Computed values

Ba2Au4SiGeS4Se4 in P2; MACE-MPA-0 (machine-learned potential); S-wave velocity of the polycrystalline material 0.921 km/s; θD^el 101.9 K
AgIrRu6 in P4/mmm; r2SCAN meta-GGA; electronic density of states near the Fermi level (within about 0.4 eV) 1.133 states/eV per atom
Sb6Se6Te2S in Cm; r2SCAN+D3(BJ); V/N 28 Å³/atom
Cs3AuO (cesium auride oxide) in P6_3/mmc, neutral O self-interstitial, simulation box of 30 atoms; Hartree-Fock (remark: doubtful: the step to a band edge, which was taken from another method's bands, may not hold here); calculated max. energy gap near EF 8.000 eV; calculated E_LUMO − E_HOMO 8.000 eV
RhHfSi in Pnma; DFT (PBEsol); formation energy from the elements -1.1 eV atom⁻¹
Zn11Sr in I4_1/amd, Au incorporated on the Zn sublattice (site 1 of 3), 1 in every 22 substituted; r2SCAN meta-GGA; electronic density of states near the Fermi level (within about 0.4 eV) 0.196 states/eV per atom
NbMo2CrC2 in P3m1, Ta substituting for Nb, 1 in 4; HSE06 hybrid DFT (remark: doubtful: the average over energy may be far from the value at the Fermi level itself, and can even change the other way); electronic density of states near the Fermi level (within about 0.4 eV) 0.375 states/eV per atom
Ge4Si in Cm, neutral Ge vacancy (site 5 of 8), in the germanium-rich limit, using a cell of 50 atoms; HSE06 hybrid DFT (remark: doubtful: it includes the strain energy of another functional's geometry); energy of formation 3.6 eV
pyrite-type GeN2 in Pa-3, (110) surface, 6.6 Å film; WC (remark: doubtful: it includes the strain energy of another functional's geometry); E_surf 2.6 J m⁻²
Sn2Pt7Ba3 in C2/m, neutral Ba antisite on the Pt site (6-fold site), simulation box of 36 atoms; r2SCAN meta-GGA; electronic density of states near the Fermi level (within about 0.4 eV) 0.409 states/eV per atom
Na2SnBr4 in Cmmm, Pb substituting for Sn, 1 in 4; r2SCAN meta-GGA; substitutional energy -0.7 eV
LaTaO4 (lanthanum tantalate) in I4_1/a, (001) surface plane, 11.5 Å thick layer; vdW-DF2; electron affinity 3.1 eV
Sb4Te2Se in C2/m, neutral Sb vacancy (site 4 of 4), simulation box of 42 atoms; r2SCAN+D3(BJ); mean radial displacement of the defect's first coordination shell (positive outward) 0.044 Å; greatest distance moved by any host atom 0.261 Å
ZnCu2Sr2O2S2(100) slab in I4/mmm, 6.0 Å thick layer; r2SCAN+D3(BJ)-ATM; E_surf 1.1 J m⁻²
Hf2Mg3 in R-3m; DFT (PBEsol); formation energy from the elements 0.0 eV atom⁻¹
wurtzite gallium phosphide, Rh incorporated on the Ga sublattice, 1 in every 18 substituted; HSE06 hybrid DFT; calculated max. energy gap near EF 0.766 eV; calculated E_LUMO − E_HOMO 0.000 eV [measured: GaP (wurtzite, P63mc): band gap = 2.13 eV (nanostructure, 4 K)]